Simulation summary

[DFT-LDA] HCdOCl [P63mc], (11-20) surface, 9.1 Å film: theoretical band gap = 2.71 eV
[GGA-PBE] platinum diarsenide, (001) surface slab, about 11 Å thick: theoretical band gap = 0.00 eV
[PBE+rVV10L] orthorhombic TiNiSi [Pnma]: theoretical band gap = 0.00 eV
[PBEsol+D3(BJ)] Ga2AlP3 [#119], (100) slab, 5.8 Å film: theoretical band gap = 0.33 eV
[HSE06@PBE] Ge2N2O [#36], (010) slab, 8.7 Å film: theoretical band gap = 3.07 eV
[DFT-LDA] W2MoSi6 [#21], (001) slab, 13.1 Å film: theoretical band gap = 0.00 eV
[GGA-PBE] L12 Pd3Sn, (111) slab, 9.3 Å film: theoretical band gap = 0.00 eV
[r2SCAN+rVV10] Nb2CN [#12]: theoretical band gap = 0.00 eV
[PBEsol+D3(BJ)] ordered SnS1.5Se0.5 [#1]: theoretical band gap = 1.65 eV
[HSE06@PBE] germanium carbide [#194], atomically thin sheet, 2 layers: theoretical band gap = 1.82 eV
[HSEsol] KSnAs [#186]: theoretical band gap = 0.80 eV [experiment: band gap = 0.65 eV (powder, diffuse reflectance)]
[HSE06@PBE] alpha-HGaO2 [Pnma]: theoretical band gap = 5.36 eV [experiment: HGaO2 (α, Pnma): optical gap = 5.27 eV (direct allowed transition, sol-gel dip-coated film on quartz, UV-VIS absorption)]